Simulation summary

MACE-MPA-0 (machine-learned potential) predicts that HfTa2CN2 (I4mm) has a bulk modulus B of 323 GPa. PET-MAD-S 1.6+D3(BJ) (machine-learned potential) predicts that Li$_{4}$RbCsP$_{2}$ (Pmm2) has a bulk modulus B of 23 GPa. MACE-MPA-0 (machine-learned potential) predicts that Al$_{3}$GaN$_{2}$P$_{2}$ (Pm) has a bulk modulus B of 112 GPa. HSE06+D3(BJ) gives TaSnTiSe$_{6}$ (P3m1) a bulk modulus B of 49 GPa. r2SCAN predicts that Pt9Al2In (P-3m1) has a bulk modulus B of 238 GPa. PET-OMAD-S (machine-learned potential) gives chalcopyrite copper gallium ditelluride a bulk modulus B of 53 GPa. Experiment gives it a bulk modulus of 51.5 GPa (from speeds of sound). PBEsol gives ZnMoNb$_{6}$ (I4/mmm) a bulk modulus B of 186 GPa. PET-OMat-S (machine-learned potential) predicts that NiPt$_{3}$Zr$_{4}$Ge$_{4}$ (R3m) has a bulk modulus B of 142 GPa. MACE-MPA-0 (machine-learned potential) predicts that NaLiTeO4 (I-4) (remark: doubtful: it relaxed to a cell whose proportions differ from the given one's by over 8%) has a bulk modulus B of 31 GPa. PBEsol gives YAcRb$_{2}$Te$_{2}$S$_{2}$ (P2/m) a bulk modulus B of 31 GPa. PET-OMAD-S+D3(BJ) (machine-learned potential) gives HfTeS4 (C2/m) a bulk modulus B of 42 GPa. PET-OMAD-S (machine-learned potential) gives Ge$_{5}$SSe$_{3}$Te (R3m) a bulk modulus B of 44 GPa. PBEsol predicts that KCsO$_{2}$Cl (Cm) has a bulk modulus B of 18 GPa. PBEsol gives Pb$_{3}$SnGe$_{8}$ (Cm) a bulk modulus B of 49 GPa. SevenNet-0+D3(BJ) (machine-learned potential) predicts that InScO$_{3}$ (Pnma) has a bulk modulus B of 148 GPa. r2SCAN predicts that RhFe$_{2}$Mo (I4/mmm) (remark: doubtful) has a bulk modulus B of 203 GPa.